Formula & Symmetry & System & Functional & Remark & Result & measured \\
\hline
hexagonal Na3Sb & P6_3/mmc & - & vdW-DF-cx & - & volume 29.7 Å³/atom & volume = 29.48 Å³/atom (diffraction) \\
portlandite Ca(OH)2 & - & - & vdW-DF2 & - & volume 11.5 Å³/atom & volume = 11.04 Å³/atom (diffraction) \\
Ga2SnGeS6 & Fdd2 & - & r2SCAN0 & - & calculated band gap 3.04 eV & - \\
alpha-GeSe & Pnma & - & B3LYP & it relaxed far from the starting structure; of the electrons alone, at long wavelengths & refractive index 2.66; birefringence 0.669 & refractive index = 4.25 (at 589 nm) \\
ZrGeO4 & I4_1/a & - & PBE & - & lattice constant a 4.912 Å; lattice constant c 10.698 Å & a = 4.87, c = 10.57 Å (scheelite type) \\
monoclinic GeP & C2/m & - & revPBE+D3 & - & energy of formation -0.01 eV/atom & formation enthalpy = -21 kJ/mol, or -0.109 eV/atom (298.15 K) \\
gamma-TiAl & P4/mmm & - & PBE & - & energy of formation -0.41 eV/atom & formation enthalpy = -72.7 kJ/mol \\
KYbW2O8 & C2/c & - & LAK & - & energy of formation -2.76 eV/atom & - \\
CrSb2 & Pnnm & - & rev-vdW-DF2 & in its own antiferromagnetic order & net moment 0.00 μB/atom & CrSb2 (I4/mcm): saturation moment per atom = 0.4 μB (saturation moment) \\
monoclinic B2S3 & P2_1/c & - & HSE06+D3 & - & calculated band gap 2.75 eV & B2S3 (phase not stated): band gap = 3.7 eV \\
orthorhombic Sb2Se3 & Pnma & - & rVV10 & - & volume 29.0 Å³/atom & volume = 27.09 Å³/atom (diffraction) \\
Ce6Si4S17 & P-1 & on the r2SCAN structure & PBE0 & - & calculated band gap 4.31 eV & band gap = 2.56 eV (triclinic) \\
mixed-valence perovskite CsAuI3 & - & - & revPBE & - & energy of formation -0.73 eV/atom & - \\
fluorite-type SrCl2 & Fm-3m & - & optB88-vdW & - & bulk modulus 39 GPa & bulk modulus = 34.3 GPa \\
1T-ZrSe2 & P-3m1 & - & r2SCAN+rVV10 & - & volume 25.6 Å³/atom & - \\
B2 TiCo & Pm-3m & - & rev-vdW-DF2 & - & net moment 0.39 μB/atom & - \\
Ca2Fe2O5 & Pnma & - & r2SCAN+rVV10 & in its own antiferromagnetic order & net moment 0.00 μB/atom & - \\
orthorhombic K3SbS4 & - & - & r2SCAN0 & - & volume 29.3 Å³/atom & volume = 29.12 Å³/atom (diffraction) \\
UB4 & P4/mbm & - & MS2 & - & spin moment of U 1.12 μB & - \\
face-centered cubic Sr & - & - & revPBE & - & longitudinal speed of sound 2.64 km/s; transverse speed of sound 1.45 km/s; Debye temperature 121 K & longitudinal speed of sound = 2.7 km/s, transverse speed of sound = 1520 m/s, Debye temperature = 147 K (compiled low-temperature limit) \\
FeB-type TiSi & Pnma & - & r2SCAN+rVV10 & - & volume 14.7 Å³/atom & - \\
Tl3PS4 & Pnma & - & r2SCAN+rVV10 & - & volume 26.5 Å³/atom & volume = 26.53 Å³/atom (diffraction) \\
BiMg2VO6 & Pnma & - & r2SCAN+rVV10 & - & energy of formation -2.52 eV/atom & - \\
Ruddlesden–Popper Sr3Ti2O7 & I4/mmm & - & optB86b-vdW & - & calculated least direct gap 2.20 eV & - \\